## CsBr3 (space group R-3m)
r²SCAN results
energy of formation: -1.17 eV per atom
measured: CsBr3 (Pnma): formation enthalpy -432.6 kJ/mol (298.15 K, National Bureau of Standards evaluation of measurements)

## La3RhSe2 (space group I4/mmm)
r²SCAN results
energy of formation: -1.74 eV per atom